Calculated properties

DFT-r2SCAN predicts that trigonal SrSc2HfO6 (space group P-3m1) has a cell volume per atom of 13.6 Å^3/atom.

DFT-PBEsol predicts that orthorhombic ordered Sc0.5Al0.5N (space group Pmmn) ([100] axis strained uniaxially by +3%) has a cell volume per atom of 10.0 Å^3/atom.

DFT-PBEsol predicts that MgAg2SiSe4 (space group I-4) has a cell volume per atom of 24.5 Å^3/atom.

r²SCAN+D4 gives monoclinic BaMgAu2Zn2 (space group C2/m) a cell volume per atom of 22.3 Å^3/atom.

DFT-HSE06 gives tetragonal CaCuAl (space group P4/nmm) a cell volume per atom of 21.3 Å^3/atom.

DFT-HSE06 gives monoclinic CdAlSiN3 (space group P2_1) (+1.5% equibiaxial strain in (100)) a cell volume per atom of 11.5 Å^3/atom.

MACE-MPA-0 (machine-learned potential) predicts that CdHg3ZnSTe4 (space group Cm) has a cell volume per atom of 33.1 Å^3/atom.

Hartree-Fock+SOC predicts that rhombohedral BeCd3TeSe3 (space group R3m) has a cell volume per atom of 29.1 Å^3/atom.

PET-OMat-S (machine-learned potential) gives monoclinic La2AgAuIn2Ga4 (space group C2) (+0.8% equibiaxial strain in (001)) a cell volume per atom of 23.0 Å^3/atom.

DFT (LDA) predicts that cubic Nb6PdAu (space group Pm-3) has a cell volume per atom of 16.8 Å^3/atom.

As measured, AlAs (F-43m) has a volume of 22.67 Å³/atom (diffraction). DFT-PBEsol gives AlAs a cell volume per atom of 22.8 Å^3/atom.

r²SCAN+D3(BJ)-ATM predicts that ilmenite-type ZnTiO3 (space group R-3) has a cell volume per atom of 10.2 Å^3/atom.

DFT-PBEsol predicts that monoclinic ordered GaP0.5As0.5 (space group P2_1/m) has a cell volume per atom of 21.5 Å^3/atom.

Experiment gives unstrained BP (F-43m) a volume of 11.68 Å³/atom (diffraction). CHGNet 0.3.0 (machine-learned potential) predicts that zinc-blende BP (space group F-43m) (+1% uniaxial strain along [110]) has a cell volume per atom of 11.7 Å^3/atom.

DFT-r2SCAN gives rhombohedral Cu3VS3Se (space group R3m) a cell volume per atom of 20.0 Å^3/atom.

OFR2 predicts that ZnPd3 (space group I4/mmm) has a cell volume per atom of 14.3 Å^3/atom.

HSE12s predicts that trigonal Pt2LiB (space group P-3m1) has a cell volume per atom of 13.5 Å^3/atom.

rVV10 predicts that trigonal TaPt2SSe5 (space group P3m1) (-0.8% equibiaxial strain in (0001)) has a cell volume per atom of 22.1 Å^3/atom.

DFT-PBEsol predicts that cubic BaSrLuAsO6 (space group F-43m) has a cell volume per atom of 13.0 Å^3/atom.

DFT (LDA) gives hexagonal Au2Ag3In (space group P-6m2) a cell volume per atom of 17.3 Å^3/atom.

SevenNet-l3i5 (machine-learned potential) predicts that CdHfO3 (space group R-3) has a cell volume per atom of 13.6 Å^3/atom.

DFT (LDA) gives orthorhombic PbLaAgSeTe2 (space group Cmcm) a cell volume per atom of 28.2 Å^3/atom.

PET-OMat-S (machine-learned potential) gives trigonal RuW2AlN4 (space group P3m1) a cell volume per atom of 11.5 Å^3/atom.

DFT (LDA) gives monoclinic NSe (space group C2/c) a cell volume per atom of 16.4 Å^3/atom.